Simulation summary

Sr2ZnN2 [I4/mmm, No. 139] / PBEsol / theoretical widest band gap in the vicinity of the Fermi level: 0.814 eV / theoretical occupied-unoccupied gap: 0.814 eV
α-caesium chloride, Br-on-Cl substitution, on 1 of 16 sublattice sites / vdW-DF-C09 / theoretical widest band gap in the vicinity of the Fermi level: 4.917 eV / theoretical occupied-unoccupied gap: 4.917 eV [measured: undoped CsCl (Pm-3m): band gap 8.3 eV]
SrPbTi2O6 [I4mm, No. 107] / PBE / theoretical widest band gap in the vicinity of the Fermi level: 2.046 eV / theoretical occupied-unoccupied gap: 2.046 eV [measured: Pb0.5Sr0.5TiO3 (alloy): optical gap 3.55 eV (film)]
Ge3Si5 [P3m1, No. 156] / revPBE / theoretical widest band gap in the vicinity of the Fermi level: 0.486 eV / theoretical occupied-unoccupied gap: 0.486 eV
LiCH3S3 [Pna2_1, No. 33], neutral H vacancy defect (site 3 of 3), 64-atom simulation cell / PBE+D4 / theoretical widest band gap in the vicinity of the Fermi level: 1.714 eV / theoretical occupied-unoccupied gap: 0.592 eV
nitratine (nitrate of soda) [R-3c, No. 167] / r2SCAN / theoretical widest band gap in the vicinity of the Fermi level: 3.546 eV / theoretical occupied-unoccupied gap: 3.546 eV
alpha-cristobalite SiO2 [P41212], neutral O vacancy, 24-atom cell / PBE0@PBE / theoretical widest band gap in the vicinity of the Fermi level: 7.726 eV / theoretical occupied-unoccupied gap: 7.726 eV [measured: undoped SiO2 (amorphous, fused silica): band gap 9.0 eV (298 K)]
LiGaSSe [P3m1, No. 156] / PBEsol / theoretical widest band gap in the vicinity of the Fermi level: 0.807 eV / theoretical occupied-unoccupied gap: 0.807 eV
GeSi5N8 [Pm, No. 6], neutral N vacancy defect (site 1 of 8), 28-atom simulation cell / PBE+D3(BJ) / theoretical widest band gap in the vicinity of the Fermi level: 1.318 eV / theoretical occupied-unoccupied gap: 0.119 eV
B6C3SeS2, Te-on-S substitution in a sheet, on 1 of 6 sublattice sites / PBE+D3(BJ) / theoretical widest band gap in the vicinity of the Fermi level: 0.788 eV / theoretical occupied-unoccupied gap: 0.788 eV
Pb2SSe [R-3m, No. 166], neutral antisite S on the Se sublattice, in-plane biaxial strain of +1.5%, (0001) orientation (pseudocubic {111}), 28-atom simulation cell / PW91 / theoretical widest band gap in the vicinity of the Fermi level: 0.224 eV / theoretical occupied-unoccupied gap: 0.224 eV [measured: undoped PbS0.5Se0.5 (alloy, Fm-3m): band gap 0.33 eV (300 K)]
InGaAlN3 [P3m1, No. 156] / PBE / theoretical widest band gap in the vicinity of the Fermi level: 0.572 eV / theoretical occupied-unoccupied gap: 0.572 eV